formula; space group; system; functional; remark; result; observed
KF·2H2O; Pmc21; (110) surface, ending in H over 2 O; r²SCAN+rVV10; -; "position of filled surface states above the valence band edge 0.14 eV; isotropic part of the surface stress tensor (positive for tension) 0.2 N/m"; -
1T-SnSe2; P-3m1; interstitial Sn, in the growth that favours it most; r²SCAN+rVV10 with HSE06 band edges; further charges may be stable; "ΔEf(q = +4) with the Fermi energy at the VBM -2.12 eV; ΔEf(q = +3) with the Fermi energy at the VBM -1.59 eV; ΔEf(q = +2) with the Fermi energy at the VBM -1.08 eV; ΔEf(q = +1) with the Fermi energy at the VBM 0.14 eV; ΔEf(q = 0) with the Fermi energy at the VBM 1.42 eV"; -
wurtzite-stannite Ag₂HgSe₄Sn; -; dilute Cu dopant; r²SCAN+rVV10; it replaces Ag; "enthalpy of dissolution per solute atom at saturation 0.09 eV; solute-induced volume change -13.4 Å³ per solute atom"; -
tetragonal platinum(II) sulfide; -; point defect O_S, at the chemical potential limit most favorable to the defect; r²SCAN with HSE06 band edges; -; formation energy (EF = Eg/2) 0.77 eV; -
AgGaSr; P-6m2, no. 187; (11-22)-oriented surface, outermost layer AgGaSr, subsurface AgGaSr; DFT-r2SCAN; -; specific surface energy 0.7 J m-2; -
O₂₂Si₄Sr₄Ti₅; C2/m, no. 12; (010)-oriented surface, outermost layer a half-occupied layer of Ti₂O₁₂, subsurface Sr₄Ti₃Si₄O₁₀; DFT-r2SCAN; -; Δz of surface Ti (positive away from the slab center) -0.12 Å; -
HoPt₂; Fd-3m, no. 227; (111)-oriented surface, outermost layer 3 Pt, subsurface Ho; DFT-r2SCAN; -; work function 4.9 eV; -
Be₂O₁₀P₃Rb; C2/c, no. 15; point defect Cu_Be; r²SCAN with HSE06 band edges; -; "zero-phonon line for hole capture in charge state -1 4.33 eV; relaxation energy for hole capture in charge state -1 1.15 eV; mean phonon energy ħω for hole capture at q = -1 83 meV; classical barrier ΔEb for non-radiative hole capture in the -1 charge state 2.19 eV; emission maximum assuming radiative hole capture by a center of charge -1 3.17 eV; emission FWHM at room temperature for hole capture in charge state -1 0.76 eV"; -
α-BBO; -; (0001)-oriented surface, outermost layer Ba, subsurface B₃O₆, from the bulk band edges; DFT-HSE06; -; ionization energy 6.4 eV; -
CuAl₀.₂₅Ga₀.₇₅Te₂; I-42d, no. 122; random mixed crystal; DFT-HSE06; -; "theoretical Eg^SOC 1.35 eV; theoretical bowing constant of the band gap 0.46 eV"; CuAl0.25Ga0.75Te2 (alloy, I-42d): band gap 1.34 eV (nanostructure)
Ti₅Se₃Te; I4/m, no. 87; random mixed crystal; DFT-r2SCAN; -; formation enthalpy -1.1 eV per atom; -
wurtz-stannite CdCu₂S₄Si; -; point defect Hᵢ; r²SCAN with HSE06 band edges; -; "(+/-) defect level above the top of the valence band 1.23 eV; (+/-) defect level below the bottom of the conduction band 1.11 eV"; -
SrPdIn4; Cmcm; neutral Sr vacancy, Sr-rich; DFT-r2SCAN; -; formation energy E_f 2.7 eV; -
Pt0.25Ni0.75Ge; Pnma; random alloy; DFT-r2SCAN; -; "mixing energy 6.6 meV per atom; interaction parameter Ω 0.070 eV per shared site; ρ 9.72 g/cc; volume in excess of the Vegard's law prediction 0.7 %"; -
CuPt-ordered AlAs₂Ga; -; (01-18)-oriented surface, outermost layer AlAs2Ga, subsurface AlAs2Ga, from the bulk band edges; DFT-r2SCAN; -; conduction band minimum below the vacuum level 4.0 eV; -
tetragonal scheelite BVO; I4₁/a, no. 88; point defect Va_O; r²SCAN with HSE06 band edges; further charges may be stable; emission FWHM at room temperature for hole capture in charge state +1 0.65 eV; -